[r2SCAN+rVV10] Bi5Sn2Na4 (space group #10): cell volume per atom = 28.6 Å³/atom
[r²SCAN] Ir4Fe5 (space group #139): cell volume per atom = 13.3 Å³/atom
[r²SCAN] CsCl-type RhSc: cell volume per atom = 16.6 Å³/atom; vs measured: volume = 16.45 Å³/atom (diffraction)
[r²SCAN] CoTmGe2 (space group #63): cell volume per atom = 17.0 Å³/atom
[r2SCAN+rVV10] Zr6MnBi2 (space group P-62m): cell volume per atom = 22.4 Å³/atom
[r²SCAN] In2MgSc5 (space group #123): cell volume per atom = 22.9 Å³/atom
[r²SCAN] Ti8C3N4 (space group #166): cell volume per atom = 10.4 Å³/atom
[r²SCAN] AlAgGeO4 (space group #161): cell volume per atom = 19.3 Å³/atom
[r2SCAN+rVV10] Zn2CaP2 (space group #164): cell volume per atom = 18.8 Å³/atom; vs measured: volume = 19.31 Å³/atom (diffraction)
[rev-vdW-DF2] GaAuK2 (space group #160): cell volume per atom = 38.2 Å³/atom
[r2SCAN+U] Mo2GaNiO8 (space group #1): cell volume per atom = 10.6 Å³/atom
[r2SCAN+U] UCrRbO6 (space group #14): cell volume per atom = 16.3 Å³/atom; vs measured: volume = 16.04 Å³/atom (293 K, diffraction)
[HSE06] double perovskite NbScCa2O6: cell volume per atom = 12.1 Å³/atom
[r²SCAN] K3NaCr2O8 (space group C2/c): cell volume per atom = 15.7 Å³/atom; vs measured: volume = 15.86 Å³/atom (diffraction)
[r²SCAN] Yb2C3N6 (space group #167): cell volume per atom = 15.4 Å³/atom
[r²SCAN] Ta3W5 (space group Im-3m): cell volume per atom = 16.5 Å³/atom
[PBE0] Rh2CaO4 (space group #62): cell volume per atom = 10.7 Å³/atom; vs measured: volume = 10.48 Å³/atom (diffraction)
[r²SCAN] Zr2Hf3Si4 (space group #14): cell volume per atom = 18.0 Å³/atom
[r2SCAN+rVV10] Nb2Se9 (space group #2): cell volume per atom = 26.0 Å³/atom
[r²SCAN] Pt2Ge3 (space group #116): cell volume per atom = 17.3 Å³/atom
[r²SCAN] NaYSe2 (space group R-3m): cell volume per atom = 25.5 Å³/atom
[PBEsol] Os7Sc4Ge6 (space group #229): cell volume per atom = 15.6 Å³/atom
[r2SCAN+rVV10] Cu2MgSnSe4 (space group I-4): cell volume per atom = 23.7 Å³/atom
[r²SCAN] Os6Pb4O19 (space group #197): cell volume per atom = 13.5 Å³/atom
[r²SCAN] Sc4CoPd3 (space group Im-3m): cell volume per atom = 17.4 Å³/atom
[r²SCAN] Fe2TlSe2 (space group #63): cell volume per atom = 21.8 Å³/atom
[r²SCAN] BaSrZnWO6 (space group F-43m): cell volume per atom = 13.0 Å³/atom
[r2SCAN+rVV10] Hf4C3 (space group #12): cell volume per atom = 14.2 Å³/atom
[r²SCAN] Tl4AgTb5 (space group #123): cell volume per atom = 26.4 Å³/atom
[r²SCAN] MoYO3 (space group #62): cell volume per atom = 12.1 Å³/atom
[r2SCAN+U] BaMn2O9As2 (space group #5): cell volume per atom = 14.6 Å³/atom
[r²SCAN] RbGdZnO3 (space group Cmcm): cell volume per atom = 17.5 Å³/atom